tetragonal Pd$_{12}$WMg$_3$ (P4/mmm), under an applied pressure of 6 GPa
functional: r2SCAN
cell volume per atom: 15 Å³/atom

corundum-type Ta$_2$Mg$_4$O$_9$ (P$\bar{3}$c1), (11$\bar{2}$0) plane strained biaxially by +1%
functional: SevenNet-0 (machine-learned potential)
cell volume per atom: 11 Å³/atom
lab value: unstrained Ta2Mg4O9 (P-3c1): volume 10.82 Å³/atom (diffraction)